Simulation summary

formula, symmetry, method, result, experimental value
MgGa4N4, R3m, hybrid DFT (HSE06), calculated band gap 2.28 eV, -
SnBrF, P4/nmm, "r2SCAN, of the electrons alone, at long wavelengths", birefringence Δn 0.368; n 2.384, -
Zr2TiBr6, Cm, rev-vdW-DF2, volume 24.1 A^3/atom, -
CaMg2As2, P-3m1, DFT (r2SCAN), ρ 3.40 g/cm3; E_hull (compound itself excluded from the hull) -107 meV/atom; cohesive energy of the solid 3.39 eV atom⁻¹, "density 3.4 g/cm³ (Al2CaSi2 type, X-ray density)"
LiPtSb, P63mc, DFT (r2SCAN), total magnetic moment per atom 0.00 Bohr magnetons per atom, -
Sr3UO6 (tristrontium uranate), P21/c, DFT (r2SCAN), volume 16.2 A^3/atom, volume 16.09 Å³/atom (diffraction)
BeB2C2, P63/mmc, "PBEsol, quasi-harmonic to first order", "PBEsol coefficient of linear thermal expansion (CLTE) at 300 K, averaged over the three axes 3.5 10⁻⁶/K; PBEsol mean coefficient of linear thermal expansion (CLTE) between 300 and 1000 K 5.9 10⁻⁶/K; Grüneisen γ (PBEsol, 300 K) 0.72; PBEsol thermal pressure coefficient at 300 K 1.75 MPa/K", -
TlAsTe2, R-3m, r2SCAN with spin-orbit coupling, "E_inv (r2SCAN, negative for inverted bands) 0.38 eV", -
Ca3Cu2O4Br2, I4/mmm, DFT (r2SCAN), "ħω_p,max − ħω_p,min (r²SCAN) 3.60 eV", -
Ca3UAs4, I4/mmm, r2SCAN+rVV10, ρ 5.43 g/cm3; cohesive energy of the solid 4.31 eV atom⁻¹, -
Ba2OTe, P4/nmm, "r2SCAN+rVV10 with independent particles and HSE06's gap, at 589 nm", Δn at 589 nm (for hν < direct Eg) 0.090; n at 589 nm (for ħω < direct Eg) 2.34, -
CaC (calcium monocarbide), Immm, DFT (r2SCAN), total magnetic moment per atom 0.00 Bohr magnetons per atom, -